First-principles data

According to r2SCAN+D3(BJ)-ATM, the point defect As_Sn in A15 Mo3Sn (12.5% As doping) has an electronic density of states near the Fermi level (within about 0.4 eV) of 0.544 states/eV per atom.
According to HSE06+D3(BJ), the point defect Pb_Ga (site 2 of 3) in Ga3In3S2Te4 [Cm, #8] (1/9 substitution) (remark: doubtful: it includes the strain energy of another functional's geometry) has a substitution energy of 1.15 eV.
At the DFT (r2SCAN) level, the point defect Bi_Sn (site 1 of 3) in Ir5Sn7 [I4mm, #107] (1/21 substitution) shows an electronic density of states near the Fermi level (within about 0.4 eV) of 0.325 states/eV per atom.
According to DFT (r2SCAN), BiInO2 [R-3m, #166] has an electronic density of states near the Fermi level (within about 0.4 eV) of 0.128 states/eV per atom.
According to hybrid DFT (HSE06), the point defect V_O× (2-fold site) in As2CaGa2O7 [R32, #155] (pure-element reservoirs, 36-atom supercell) has an E_f of 3.32 eV.
According to DFT (r2SCAN), Ag3O8P2Sc [C2/m, #12] has an electron effective mass m* of 0.61 m_e.
At the DFT (r2SCAN) level, a slab model of the (010) surface of GeLa3Pd3 (film thickness ~9 Å, plane indexed on the ordered lattice, Sc replacing the outermost La atoms) shows a work function of 3.45 eV.
According to DFT (PBEsol), In substituting for Fe in D019 Fe3Sn [P63/mmc] (1 in 18) has an electronic density of states near the Fermi level (within about 0.4 eV) of 0.817 states/eV per atom, a DOS spin polarization near EF of -28.32 %, a total spin magnetic moment of the cell of 37.93 μ_B and a maximum atom-resolved spin moment of 2.379 μ_B.
At the hybrid DFT (HSE06) level, Ag3CrS4 [Fmm2, #42] shows a magnetization M of 0.13 Bohr magnetons per atom.
According to DFT (PBEsol), cubic AsB [F-43m, #216] has a mean atomic volume of 13.6 A^3/atom. Experimentally, it has a volume of 13.63 Å³/atom (diffraction).
At the DFT (r2SCAN) level, the point defect Hf_Zn in TeZn (1/16 substitution) shows a computed widest DOS gap near the Fermi level EF of 1.478 eV and a computed energy gap between occupied and unoccupied states of 0.183 eV. As measured, undoped TeZn (F-43m) has a band gap of 2.26 eV.
According to DFT (PBEsol), As3Ga3In2Sb2 [Imm2, #44] has a mean atomic volume of 27.1 A^3/atom.
According to SOGGA, rock-salt PbSe has a computed energy gap between occupied and unoccupied states of 0.073 eV.
According to MACE-MPA-0 (machine-learned potential), AsScTe [Pnma, #62] has a mean atomic volume of 22.7 A^3/atom.
At the hybrid DFT (HSE06) level, Si7GeSn6 [Imm2] shows a computed widest DOS gap near the Fermi level EF of 0.368 eV and a computed energy gap between occupied and unoccupied states of 0.368 eV.
At the DFT (PBEsol) level, the point defect Sn_Si (8-fold site) in Si5Sr3 [P31m, #157] (1/15 substitution) shows an electronic density of states near the Fermi level (within about 0.4 eV) of 0.333 states/eV per atom.
According to DFT (PBEsol), Fe3B2 [Immm] has a unit-cell parameter a of 2.920 angstrom, a lattice parameter b of 4.491 angstrom, a unit cell dimension c of 6.511 angstrom, a crystal density of 7.358 g/cm^3, a mean nearest-neighbor separation of 1.950 angstrom and an average distance d_avg from Fe to the 4 nearest atoms of 2.094 angstrom.
According to r2SCAN+D3(BJ), the point defect Ga_In (14-fold site) in Ca4In3Mg [R-3m, #166] (1/12 substitution) has an electronic density of states near the Fermi level (within about 0.4 eV) of 0.447 states/eV per atom.
According to hybrid DFT (HSE06), the point defect Sn_Si in akimotoite (MgO3Si) [R-3, #148] (1/14 substitution) (remark: doubtful: the cell isn't fully relaxed) has a substitution energy of 4.56 eV.
At the PBEsol+D3 level, a neutral Ga-on-Al antisite in In2GaAlAs4 [R3m] (32-atom cell) shows a computed energy gap between occupied and unoccupied states of 0.000 eV.
According to HSE06@PBE, MoO6W [Pm, #6] has a computed VBM–CBM gap of 3.12 eV.
At the rVV10 level, ThOI2 [R3m] shows an electron effective mass m* of 0.70 m_e.
At the DFT (r2SCAN) level, the point defect In_Pd× in AlAu2InPd2Ti2 [P-4m2, #115] (pure-element reservoirs, 32-atom supercell) shows an E_f of 1.76 eV.
At the HISS level, a (010) slab of GeMoZr [Pnma, #62] (5.3-Å-thick slab) shows an electronic density of states near the Fermi level (within about 0.2 eV) of 0.665 states/eV per atom.
At the HSEsol level, a neutral Si vacancy in VSi2 [I4/mmm] (27-atom cell) shows an electronic density of states near the Fermi level (within about 0.4 eV) of 0.401 states/eV per atom.
According to PET-OMAD-S (machine-learned potential), the point defect Si_Ga in Ga2ScZn2 [I4/mmm, #139] (1/10 substitution) has a substitution energy of 0.10 eV.
According to DFT (r2SCAN), the point defect Ag_Pd× in AgCa2Pd3 [R-3m, #166] (24-site supercell) has an avg. 1NN radial relaxation around the defect (+ outward, − inward) of 0.005 angstrom and a maximum atomic displacement in the host lattice of 0.060 angstrom.
At the PET-MAD-S 1.6 (machine-learned potential) level, a (110) slab of CuHf4Pd [P4/mmm, #123] (9.0-Å-thick slab) shows a specific surface energy of 2.03 J/m^2.
At the DFT (r2SCAN) level, a (001) slab of K2NiF4-type CoF4K2 [I4/mmm, #139] (13.0-Å-thick slab) shows a magnetization M of 0.43 Bohr magnetons per atom.
At the TM level, Cd substituting for Cr in CrAuF6 [R-3] (1 in 4) shows a total spin magnetic moment of the cell of 6 μ_B and a maximum atom-resolved spin moment of 2.021 μ_B.
According to PET-OMat-S (machine-learned potential), As7Ca2Ir8La2P [I4mm, #107] has an ω_max(Γ) of the simulation cell of 330.0 cm-1.
At the rMS-RPBEl level, HgS2Zn [I-42d, #122] shows a mean atomic volume of 23.1 A^3/atom.